DFT results

[r²SCAN] Sc2InN3 in C2/m, C2/m atomic arrangement with 44% mixed pairs: energy relative to the C2/m order with 50% unlike pairs = -4.792 meV/atom
[GGA-PBEsol] MnZn3 in Pm-3m (remark: not the ground state): elastic Debye temperature = 388.4 K
[GGA-PBE] Nb3Si in Pm-3m: energy of formation = -0.24 eV per atom
[MS2] NaCl-type silver monofluoride: volume = 14.8 Å³ per atom [expt.: volume 14.89 Å³/atom (diffraction)]
[WC] B2AsSb in P3m1: shear modulus (Hill average) = 98.92 GPa, Young's modulus (Hill average) = 229.0 GPa, elastic constant C11 = 253.9 GPa, elastic constant C12 = 46.81 GPa, elastic constant C13 = 25.55 GPa
[GGA-PBE] wurtzite aluminium arsenide, biaxially strained by -3% in the (10-10) plane: volume = 22.6 Å³ per atom [expt.: unstrained AlAs (F-43m): volume 22.67 Å³/atom (diffraction)]
[GFN1-xTB (tight binding)] bronze-phase titania, biaxially strained by +3% in the (001) plane: calculated band gap = 2.04 eV [expt.: TiO2 (TiO2 (B), C2/m): band gap 3.0 eV (n-type)]
[EAM (force field)] CoNiAl2 in P21, -1% uniaxial strain along [100]: energy relative to the unstrained cell = 0.378 meV/atom, uniaxial stress, positive in tension = -1.255 GPa
[GLLB-SC] CsRbSnF6 in P3m1, under biaxial strain of +2% in the (10-10) plane, other dimensions fixed: mean electron mass = 0.88 electron masses
[MACE-MPA-0 (machine-learned potential)] SrPd2Ga2 in I4/mmm: energy of formation = -0.73 eV per atom
[GGA-PBEsol] NbTi3Si2Ge2 in Pmmm: lattice constant a = 3.607 Å, lattice constant b = 4.484 Å, lattice constant c = 7.520 Å, density = 5.979 g/cm³, mean distance to the nearest neighbour = 2.597 Å, shortest distance from Si to its first shell of neighbours = 2.603 Å
[LDA] indium sulphide in Imm2: energy relative to the I41/amd structure = 62.50 meV/atom
[PET-MAD-S 1.6 (machine-learned potential)] Ga2Al3N2As3 in R3m (remark: without LO-TO splitting): top optical phonon = 715 cm⁻¹
[PBE+D3(BJ)] chalcopyrite cadmium silicon diarsenide in I-42d, under biaxial strain of +4.5% in the (001) plane, other dimensions fixed: energy relative to the unstrained cell = 40.11 meV/atom, mean in-plane stress, positive in tension = 5.319 GPa
[RPBE] germanium monoselenide, 2D sheet (remark: doubtful: it relaxed to a cell whose proportions differ from the given one's by over 8%): calculated smallest direct gap = 1.716 eV
[GGA-PBE] ZnFe2HfO6 in R3 (remark: doubtful): mean electron mass = 3.89 electron masses
[GGA-PBEsol] GeSi3O8 in P3: mean electron mass = 0.62 electron masses
[SevenNet-l3i5 (machine-learned potential)] InAlO3 in R32: bulk modulus = 189 GPa
[PET-OMat-S+D3(BJ) (machine-learned potential)] ScSb3Se2Te4 in R3m: bulk modulus = 34 GPa
[LDA] H2TaNbO6 in R-3 (remark: doubtful: it includes the strain energy of another functional's geometry): energy of formation = -2.31 eV per atom
[SevenNet-0 (machine-learned potential)] Cd2Zn2S3Se in P3m1: elastic constant C44 = 13.42 GPa, Poisson's ratio (Hill average) = 0.362, longitudinal speed of sound in a polycrystal = 4.173 km/s, transverse speed of sound in a polycrystal = 1.941 km/s, elastic Debye temperature = 225.9 K
[revTPSS] TaNbVN3 in P-6, biaxially strained by -3% in the (0001) plane (remark: doubtful: the k-mesh, or the interpolation on it, may be too coarse): density of states within about 0.2 eV of the Fermi level = 0.202 states/eV per atom
[SCAN] lanthanum hafnium oxide pyrochlore: calculated band gap = 4.89 eV [expt.: La2Hf2O7 (Fd-3m): band gap 5.6 eV (film, photoconductivity)]
[GGA-PBEsol] Ca2LaTaO6 in Pmm2, pressure: 2 GPa (remark: doubtful): hole mass (harmonic mean over directions) = 3.128 m_e
[GGA-PBE] TiHfCN in P4/mmm: volume = 11.1 Å³ per atom
[GGA-PBEsol] tetragonal PbTiO3 in P4mm (remark: without LO-TO splitting): top optical phonon = 659 cm⁻¹ [expt.: highest zone-centre phonon 626.8 cm⁻¹ (tetragonal perovskite, ceramic, 300 K, unpolarised Raman)]
[GGA-PBE] PbGeC14 in Imm2: volume = 8.2 Å³ per atom
[r²SCAN+D3(BJ)] bismuth trisulfide in R-3m, biaxially strained by -0.75% in the (0001) plane (remark: without LO-TO splitting): top optical phonon = 276 cm⁻¹
[PBE+D3(BJ)] In2Ga2SSe3 in P3m1: volume = 26.0 Å³ per atom
[r²SCAN] MgCdZnO3 in Cm: volume = 13.3 Å³ per atom
[GGA-PBE] Hf2Si3C5 in R3m: lowest optical phonon at the zone centre (negative if imaginary) = 11.41 cm⁻¹
[SevenNet-0 (machine-learned potential)] Al8AsP3Sb4 in R3m, uniaxial strain ∥ [11-20]: +3%, transverse dimensions constant: energy relative to the unstrained cell = 6.032 meV/atom, uniaxial stress, positive in tension = 2.490 GPa